Computed values

The (110) surface plane of tetragonal molybdenum monoboride (6.6 Å film) was studied in DFT (PBE), where its work function equals 4.57 eV.
Ag substituting for Mg (site 1 of 2) in Mg4ZnO5 (space group C2/m) (1 in 12) was studied in DFT (PBEsol), where its net spin magnetisation per cell equals 0.999 Bohr magnetons and its largest local magnetic moment (spin contribution) equals 0.386 Bohr magnetons.
InGa₂N₃ (space group Cm) was studied in HSEsol, where its theoretical widest DOS gap near the Fermi level EF equals 1.760 eV and its theoretical ε(lowest unoccupied) − ε(highest occupied) equals 1.760 eV.
AlInGa₄N₆ (space group Cm) was studied in DFT-LDA, where its hole conductivity effective mass (directional harmonic mean) equals 0.444 m0.
Within PET-OMat-S (machine-learned potential), Ni₂Al₅ (space group C2/m) (remark: without LO-TO splitting) is found to have a maximum zone-center phonon frequency (no LO-TO splitting) of 377 cm^-1.
A sheet of WMoTe₄ (space group Cm) (1 layer) was studied in GLLB-SC, where its CBM effective mass equals 0.43 m0.
The (112̄0) surface plane of In₂Al₃As₅ (space group R3m) (8.3 Å film) was studied in DFT (PBEsol), where its ionization potential equals 5.20 eV.
The (010) surface plane of Ni₂GeSi (space group Pmc2₁) (16.9 Å film) was studied in DFT-LDA, where its work function equals 4.70 eV.
The (10-10) surface of NiFe (space group R-3m) (3.6 Å film) was studied in DFT (PBE), where its density of states within about 0.2 eV of the Fermi energy equals 1.212 states/eV per atom, its degree of spin polarisation around EF equals -71.29 % and its largest local magnetic moment (spin contribution) equals 2.904 Bohr magnetons.
Within HSE06@PBE, the (001) surface plane of sodium magnesium fluoride (space group Pnma) (8.0 Å film) is found to have an E_vac − E_CBM of 1.78 eV.
InAlO₃ (space group R32) was studied in r2SCAN meta-GGA, where its CBM effective mass equals 0.29 m0.
The (112̄0) surface plane of MoTiC₂ (space group P6̄m2) (5.4 Å film) was studied in DFT (PBEsol) (remark: doubtful: the cells may differ in a second way, such as a distortion that only some of them made, so their differences needn't come from the stated change), where its work function equals 4.37 eV.
AuPTeI (space group Pmc21) was studied in DFT-LDA (remark: doubtful: it includes the strain energy of another functional's geometry), where its ΔEf equals -0.02 eV per atom.
Within DFT (PBE), the (010) surface plane of TiNbGe₄ (space group Amm2) (7.4 Å film) is found to have a mean nearest-neighbour (NN) spacing of 2.600 Å, a z_max − z_min of the slab's atomic positions of 6.218 Å and a minimum nearest-neighbour distance of 2.531 Å.
Bi substituting for Ge (site 4 of 6) in SnGe6Pb (space group P3m1) (1 in 24) was studied in DFT-LDA, where its substitution energy equals 0.65 eV.
Within DFT-LDA, a sheet of Ge₂Sb₂Se₅ (space group P3̄m1) (1 layer) is found to have an ionization potential of 5.47 eV.
Within r2SCAN meta-GGA, Cd₃HgSe₂S₂ (space group Pm) is found to have a CBM effective mass of 0.08 m0.
Within DFT (PBEsol), a neutral Li antisite on the As site (LiAs) in LiMnAs (space group P4/nmm) (24-atom cell, from the pure elements) is found to have a formation enthalpy of 3.99 eV.
A sheet of InGaS2 (space group P63mc) (1 layer) was studied in PET-MAD-S 1.6+D3(BJ) (machine-learned potential), where its ΔEf equals -0.71 eV per atom.
Within SCAN, the (001) surface plane of rock-salt potassium iodide (14.0 Å film) is found to have an ionization potential of 5.97 eV. In the lab, KI (Fm-3m) shows an ionisation energy of 7.19 eV (photoelectric threshold).
Cd₄Mg₃ZnSe₃Te₅ (space group Pm) was studied in PW91, where its CBM effective mass equals 0.11 m0.
The (110) surface of LiCuO (space group I4/mmm) (18.1 Å film) was studied in DFT (PBE), where its ionization potential equals 3.91 eV.
hexagonal lithium iodide was studied in PBE0, where its theoretical widest DOS gap near the Fermi level EF equals 6.215 eV and its theoretical ε(lowest unoccupied) − ε(highest occupied) equals 6.215 eV. As measured, LiI (P63mc) has an optical gap of 6.12 eV (film, exciton spectrum).
silicon was studied in SCC-DFTB (tight binding), where its theoretical widest DOS gap near the Fermi level EF equals 1.268 eV and its theoretical ε(lowest unoccupied) − ε(highest occupied) equals 1.268 eV. When it is measured, the band gap is 1.12 eV (diamond cubic, 300 K, absorptance spectroscopy with Tauc analysis).
Within DFT (PBEsol), the (010) surface plane of GaAlAs₂ (space group Cm) (10.1 Å film) is found to have a mean nearest-neighbour (NN) spacing of 2.447 Å, a z_max − z_min of the slab's atomic positions of 8.533 Å and a minimum nearest-neighbour distance of 2.425 Å.
The (100) surface plane of indium antimonide (space group Imm2) (16.8 Å film) was studied in DFT (PBEsol), where its surface formation energy equals 0.43 J m⁻².
The (110) surface plane of antifluorite lithium selenide (space group Fm3̄m) (12.8 Å film) was studied in r2SCAN meta-GGA, where its ionization potential equals 5.50 eV.
Within PBE+D3(BJ), a sheet of Ta₂PdSe₆ (space group C2/m) (1 layer) is found to have a density of states within about 0.2 eV of the Fermi energy of 0.151 states/eV per atom.
Within DFT (PBE), a C-on-N substitution (CN) in Zr₃N₂ (space group R3̄c) (1 in 12) is found to have a density of states within about 0.4 eV of the Fermi energy of 0.493 states/eV per atom.
Y₂Sc₂AlInN₆ (space group Cm) was studied in PBE0, where its theoretical bandgap energy equals 2.55 eV.
Within r2SCAN meta-GGA, the (111) surface plane of PtCu₃ (space group Pm3̄m) (10.8 Å film) is found to have a work function of 5.06 eV.
An Ir-on-Pt substitution (IrPt) in PtNi₃Al₄ (space group C2/m) (1 in 4) was studied in DFT (PBEsol), where its lattice parameter along the a axis equals 5.862 Å, its unit cell dimension b equals 11.66 Å, its c equals 2.889 Å, its average distance from the dopant site to its 14 nearest neighbors equals 2.712 Å and its relative change in mean atomic volume equals -0.422 %.